PBEsol predicts that Pb4Ge7C5 (space group Pm) (at 10 GPa) has a density of states N(E) averaged over approximately E_F ± 0.4 eV of 0.269 states/eV per atom.
HSE06 gives NaLa2TaO6 (space group P2_1/c) (under +1.5% shear between [010] and [001]) a calculated band gap E_g of 5.71 eV.
WC gives Sc4BAs2 (space group I4/mmm) a density of states N(E) averaged over approximately E_F ± 0.2 eV of 0.624 states/eV per atom.
HSE06 gives AlMo5 (space group Cmmm) a lowest zone-center optical phonon frequency (negative if imaginary) of 161.3 cm^-1.
HSE06 predicts that Ba2BiI (space group R-3m) has an a of 5.131 Å, a lattice parameter c of 24.94 Å, a density ρ of 5.349 g/cm3 and a mean distance to the closest neighbouring atom of 3.550 Å.
PET-OMat-S+D3(BJ) (machine-learned potential) gives In2SSeTe (space group Pm) a bulk modulus B_0 of 37 GPa.
PBEsol+SOC predicts that alpha-nickel molybdate has a highest spin moment of any atom of 1.527 Bohr magnetons and a maximum magnitude of the site-projected orbital moment of 0.155 Bohr magnetons. Measurements on it find an ordered moment of 1.45 μB (for Ni, 1.5 K, neutron powder diffraction).
BEEF-vdW predicts that Ru3Co2Rh3 (space group Pmm2) (at 5 GPa) has a density of states N(E) averaged over approximately E_F ± 0.2 eV of 1.296 states/eV per atom, a spin polarisation of the electronic states near the Fermi level of 5.88 % and a highest spin moment of any atom of 1.483 Bohr magnetons.
r2SCAN gives TaMoRh2 (space group P4/mmm) (at 7.5 GPa) an a of 2.765 Å, a lattice parameter c of 23.08 Å, a density ρ of 13.63 g/cm3, a mean distance to the closest neighbouring atom of 2.730 Å, a minimum distance from Ta to its nearest neighbors of 2.757 Å and a longest center-to-vertex distance in the Ta coordination polyhedron of 2.782 Å.
PBEsol+DMFT predicts that Lu3RuGa2Zn3 (space group P-62m) has a long-time d-shell moment in the paramagnet (maximum over sites) of 0.115 Bohr magnetons, a largest instantaneous d-shell magnetic moment of 1.395 Bohr magnetons and a mass enhancement factor of 1.044.
DD-r²SCANH gives C6H12N2PdS4 (space group P-1) (at 3 GPa) a calculated band gap E_g of 4.06 eV.
optPBE-vdW gives Au2SnBi (space group Pmmn) (remark: doubtful) a density of states N(E) averaged over approximately E_F ± 0.4 eV of 0.386 states/eV per atom.
PET-MAD-S 1.6 (machine-learned potential) predicts that InGa4AlP6 (space group Pmm2) (+1% uniaxial strain parallel to [001]) has a volume of 21.2 A^3/atom.
MACE-MPA-0 (machine-learned potential) predicts that Ru7Al3 (space group C2/m) (at 8 GPa) has a volume of 13.6 A^3/atom.
HSE06 predicts that NaCa4Ta3O12 (space group Im-3m) has a density ρ of 5.894 g/cm3, a mean distance to the closest neighbouring atom of 2.123 Å, an a of 8.027 Å and a mean Ca-site bond distance (CN = 12) of 2.840 Å.
r2SCAN predicts that Ti5Pt4NiGe5 (space group R3m) has a volume of 17.0 A^3/atom.